Calculations on ilmenite-type ZnSnO3 in R-3 with PBEsol+D3 yield an average volume per atom of 11.4 Å³ per atom.
With PBEsol, we obtain for Fe3ScSr2O9 in #164 an average volume per atom of 10.5 Å³ per atom.
Calculations on Mn3Co4Ge in Cmcm with PBEsol (remark: doubtful: it relaxed to a cell whose proportions differ from the given one's by over 8%) yield an average volume per atom of 11.2 Å³ per atom.
With MACE-MPA-0 (machine-learned potential), we obtain for Sc3RuIr2Al3 in P-62m (-1.2% uniaxial strain along [0001]) an average volume per atom of 16.5 Å³ per atom.
With MACE-MPA-0 (machine-learned potential), we obtain for BiSnCaBaO6 in #216 an average volume per atom of 15.4 Å³ per atom.
Calculations on AlInAsSb in #11 with PET-OMat-S (machine-learned potential) yield an average volume per atom of 24.9 Å³ per atom.
Calculations on BiInHf4 in #65 with r²SCAN yield an average volume per atom of 22.2 Å³ per atom.
With PBEsol, we obtain for InPdF6 in #2 an average volume per atom of 14.0 Å³ per atom.
With PBEsol, we obtain for CoHgC4N4Se4 in #82 (biaxially strained by +0.8% in the (001) plane) (remark: doubtful: it relaxed to a cell whose proportions differ from the given one's by over 8%) an average volume per atom of 21.7 Å³ per atom. In experiments on unstrained CoHgC4N4Se4 (I-4), the volume is 21.00 Å³/atom (213 K, diffraction).
With HSE06, we obtain for AlRu4Ti5 in #123 an average volume per atom of 14.5 Å³ per atom.
Calculations on PbAgNi2 in #139 with r²SCAN yield an average volume per atom of 15.2 Å³ per atom.
Calculations on Sn2Co4CuMn in #123 with HISS (remark: doubtful: it relaxed to a cell whose proportions differ from the given one's by over 8%) yield an average volume per atom of 15.0 Å³ per atom.
With rev-vdW-DF2, we obtain for molybdenum(IV) selenide in #187 (pressurized to 1 GPa) an average volume per atom of 21.8 Å³ per atom.
With SevenNet-l3i5 (machine-learned potential), we obtain for Ni3Pd3Co4 in #156 (+1% axial strain in the [11-20] direction) an average volume per atom of 12.5 Å³ per atom.
Calculations on stannite-type InMn2CuSe4 (+0.5% axial strain in the [110] direction) with HSE06 yield an average volume per atom of 25.4 Å³ per atom.
With rev-vdW-DF2, we obtain for Ti3CrSe8 in P-3m1 an average volume per atom of 21.1 Å³ per atom.